DFT results

Formula & Symmetry & System & Functional & Result & experiment \\
\hline
Zr2TiNbN4 & P3m1 & - & PBEsol & bulk modulus B$_{0}$ 284 GPa & - \\
orthorhombic LaScO3 & Pnma & +1.2% uniaxial strain along [010] & evGW0@r²SCAN & calculated electronic band gap 7.11 eV & unstrained LaScO3 (Pnma): band gap 6.0 eV (onset of optical conductivity) \\
orthorhombic La$_{3}$YSb$_{4}$ & Cmmm & - & r²SCAN+rVV10 & D(E) averaged from about 0.2 eV below to about 0.2 eV above E$_{F}$ 0.089 states/eV per atom & - \\
orthorhombic ScIn$_{2}$AlN$_{4}$ & Pmm2 & - & r²SCAN+D3(BJ)-ATM & frequency of the lowest Γ-point optical mode (negative values denote imaginary frequencies) -173.8 cm^-1; mean electronic dielectric constant ε$_{∞}$ 7.556; orientationally averaged refractive index in the long-wavelength limit 2.749 & - \\